DFT results

Q: What does GGA-PBE give for hexagonal Zr2Ti3ZnSb3 in #193?
A: The average volume per atom is 19 Å3/atom.

Q: What does r²SCAN give for monoclinic CaBeSiO4 in #9?
A: The mass per unit volume is 3.05 g/cm3 and the cohesion energy is 6.31 eV/atom.

Task: estimate the PBE0 result for Mg2GeO4 in Fd-3m.
Answer: bandgap calculated with the PBE0 hybrid functional 5.96 eV
Measurements on Mg2GeO4 (spinel, Fd-3m) find an optical gap of 5.1 eV (film, spectroscopic ellipsometry).

Q: What does r²SCAN+U give for monoclinic MnScTiO4 in #12?
A: The magnetization M is 0.0 μB per atom.

Q: What does HSE give for AgErS2 in I41md (remark: 4f levels left out)?
A: The calculated minimum vertical gap between the valence and conduction bands is 3.16 eV.

Q: What does r²SCAN give for monoclinic LaAuAs2 in #11?
A: The enthalpy of formation is -0.9 eV/atom.

Q: What does r²SCAN+U give for orthorhombic MnVO4 in #74?
A: The calculated minimum vertical gap between the valence and conduction bands is 1.76 eV.

Task: estimate the HSE result for rhombohedral BeCO3 in #146.
Answer: average volume per atom 13 Å3/atom

Task: estimate the GGA-PBEsol result for tetragonal Ag2RaGeS4 in #121.
Answer: mass per unit volume 5.68 g/cm3

Task: estimate the r²SCAN result for CsLiSi2 in I-42d.
Answer: enthalpy of formation -0.1 eV/atom

Q: What does r²SCAN+rVV10 give for dolomite-type BaTi(BO3)2 in R-3?
A: The magnetization M is 0.0 μB per atom.

Q: What does r²SCAN give for tetragonal LiFeTeBr in #129?
A: The enthalpy of formation is -0.9 eV/atom.

Q: What does DD-r²SCANH with spin-orbit coupling give for rhombohedral Ba2AgReO6 in #148?
A: The calculated bandgap energy is 2.9 eV.

Task: estimate the r²SCAN result for FeB-type YCu in #62.
Answer: enthalpy of formation -0.2 eV/atom
Measurements on YCu (Pm-3m) find a formation enthalpy of -39 kJ/mol.

Q: What does r²SCAN give for tetragonal LiNi2As2 in #139?
A: The magnetization M is 0.0 μB per atom.

Q: What does r²SCAN give for monoclinic Li2CoTiO4 in #5?
A: The calculated minimum vertical gap between the valence and conduction bands is 0.80 eV.